Simulation summary

DFT (r2SCAN) run on Na2S (P63/mmc), at 4 GPa finished: calculated band gap = 2.7 eV
PET-MAD-S 1.6+D3(BJ) (machine-learned potential) run on Ruddlesden-Popper Sr2TiO4 (I4/mmm), +0.75% biaxial strain in the (100) plane (remark: without LO-TO splitting) finished: highest zone-center phonon = 560 cm-1 [experimental value: unstrained Sr2TiO4 (I4/mmm): highest zone-centre phonon 578 cm⁻¹ (powder, Raman)]
DFT (PBEsol) run on MgZn7O8 (Pm), -0.5% uniaxial strain along [001] finished: calculated band gap = 0.9 eV
WC run on Al₂CoCu (P4/mmm, tetragonal) finished: density of states within about 0.2 eV of the Fermi level = 0.397 states/eV per atom, mean Fermi velocity = 5.544 10⁵ m/s, spin polarisation near the Fermi level = 0.45 %, largest spin moment on one atom = 0.475 μB
DFT (r2SCAN) run on VRh3 (Pm-3m) finished: density of states within about 0.2 eV of the Fermi level = 0.554 states/eV per atom, mean Fermi velocity = 5.095 10⁵ m/s
DFT (PBEsol) run on F₆PbSi (R3̄, rhombohedral), +1% biaxial strain in the (10-10) plane (remark: doubtful: the cell may not be fully relaxed) finished: hole mass (harmonic mean over directions) = 4.393 m_e, energy relative to the unstrained cell = 0.563 meV/atom, mean in-plane stress, positive in tension = 0.505 GPa
PBE+D3(BJ) run on AlB₃N₄ (Pmm2, orthorhombic), at 1 GPa finished: longest distance from B to its first shell of neighbours = 1.578 Å, change in volume = -3.193 %
PET-OMat-S (machine-learned potential) run on CHf₂N₂Nb (I4mm, tetragonal) finished: lowest optical phonon at the zone centre (negative if imaginary) = 122.3 cm⁻¹
DFT (PBEsol) run on BaTe₃ (P4̄2₁m, tetragonal) finished: lattice constant a = 7.920 Å, lattice constant c = 4.253 Å, density = 6.476 g/cm³, longest distance from Te to its first shell of neighbours = 3.064 Å [experimental value: a = 7.915, c = 4.43 Å]
DFT (PBE) run on CEuSeZn₂ (P3m1, trigonal), -3% biaxial strain in the (0001) plane, other dimensions held finished: largest spin moment on one atom = 6.558 μB, energy relative to the unstrained cell = 18.63 meV/atom, mean in-plane stress, positive in tension = -5.755 GPa
DFT (PBE) run on CdBi2 (P6/mmm), on the lattice of TlBi2 finished: resistivity times mean free path, ρλ (in the basal plane) = 12.21 10⁻¹⁶ Ω m², resistivity times mean free path, ρλ (along c) = 8.256 10⁻¹⁶ Ω m²
DFT (r2SCAN) run on ordered Hf₀.₅Ti₀.₅GeO₄ (C2/m, monoclinic), +1% biaxial strain in the (010) plane finished: electron effective mass = 0.54 m_e
DFT (PBEsol) run on ordered BaSn₀.₅Ge₀.₅S₂, sheet (remark: doubtful) finished: ionization potential = 2.8 eV
DFT (PBEsol) run on ordered Mg₀.₅Zn₀.₅O (Cm, monoclinic), +1.5% biaxial strain in the (001) plane, other dimensions held finished: static dielectric constant = 8
DFT (PBEsol) run on Ba₂S₆TiV (P3̄m1, trigonal), -0.75% biaxial strain in the (11-20) plane (remark: doubtful: the k-mesh, or the interpolation on it, may be too coarse) finished: density of states within about 0.2 eV of the Fermi level = 0.287 states/eV per atom
DFT (LDA) run on face-centered cubic Pt finished: elastic constant C44 = 100.1 GPa, Poisson's ratio (Hill average) = 0.395, longitudinal speed of sound in a polycrystal = 4.288 km/s, transverse speed of sound in a polycrystal = 1.789 km/s, elastic Debye temperature = 245.5 K [experimental value: C44 76.5 GPa (fcc), Poisson's ratio 0.39 (298 K, annealed), longitudinal speed of sound 4080 m/s (fcc, 293 K), transverse speed of sound 1.67 km/s (polycrystal, 293 K), Debye temperature 240 K (calorimetric, low-temperature limit)]
DFT (PBEsol) run on Ba₂CaO₆W (I4/m, tetragonal) finished: static dielectric constant = 26
DFT (PBE) run on Be₇Nb₃Ni₄ (Cmcm, orthorhombic) finished: formation energy = -0.2 eV/atom
r2SCAN+D3(BJ) run on BiSb₃Te₆ (R3m, rhombohedral) (remark: doubtful: it includes the strain energy of another functional's geometry) finished: formation energy = -0.2 eV/atom
DFT (PBE) run on elpasolite Cl₆Cs₂LiY (Fm3̄m, cubic), at 6 GPa finished: static dielectric constant = 7
DFT (PBE) run on MnP-type NiSi (Pnma), +1% biaxial strain in the (001) plane finished: longest distance from Ni to its first shell of neighbours = 2.715 Å, strain normal to the (001) plane = -0.880 %
SevenNet-l3i5 (machine-learned potential) run on Zr3Mo2WN6 (P3m1) finished: lowest optical phonon at the zone centre (negative if imaginary) = 55.72 cm⁻¹
DFT (PBE) run on BF₂Hg₂O₃Rb (R32, rhombohedral) finished: calculated smallest direct gap = 1.704 eV
PET-MAD-S 1.6 (machine-learned potential) run on Ba3SnNb2O9 (P-3m1), +1.5% shear strain between [11-20] and [1-100] finished: energy relative to the unstrained cell = 0.653 meV/atom, shear stress = 0.902 GPa
HSE06@PBE run on wurtzite CSi, -0.5% uniaxial strain along [0001] finished: calculated smallest direct gap = 5.044 eV [experimental value: unstrained CSi (3C, F-43m): smallest direct gap 6.0 eV (298 K)]
PET-OMAD-S+D3(BJ) (machine-learned potential) run on Al₂S₃ (Cc, monoclinic) finished: formation energy = -1.1 eV/atom [experimental value: Al2S3 (P61): formation enthalpy -724 kJ/mol (single crystal, 298 K)]
DFT (LDA) run on GePtZr (F4̄3m, cubic) finished: volume = 19 Å³/atom [experimental value: GePtZr (Pnma): volume 16.91 Å³/atom (295 K, diffraction)]
MACE-MPA-0 (machine-learned potential) run on F₁₂SnTiTl₄ (P3̄m1, trigonal) (remark: without LO-TO splitting) finished: highest zone-center phonon = 554 cm-1
DFT (r2SCAN) run on InPt₅Si (P4/mmm, tetragonal) finished: formation energy = -0.6 eV/atom
DFT (PBE) run on ordered Nb₀.₅Ta₀.₅Ge (P4/mmm, tetragonal) finished: calculated band gap = 0.0 eV
optB88-vdW run on AlGaInSb₃ (P3m1, trigonal) finished: lowest optical phonon at the zone centre (negative if imaginary) = 37.29 cm⁻¹
PBE+U run on Fe₂IrNiO₆ (P1̄, triclinic) finished: lattice constant a = 5.192 Å, lattice constant b = 5.216 Å, lattice constant c = 7.710 Å